Simulation summary

antifluorite Na2Se, (110)-plane biaxial strain: -1%
functional: GGA-PBEsol
V/N: 25.6 Å³ per atom
experiment: unstrained Na2Se (Fm-3m): volume 26.31 Å³/atom (diffraction)

hexagonal ZnMg7 (P-6m2, hexagonal)
functional: LAK
density of states N(E) averaged over approximately E_F ± 0.4 eV: 0.321 states/eV per atom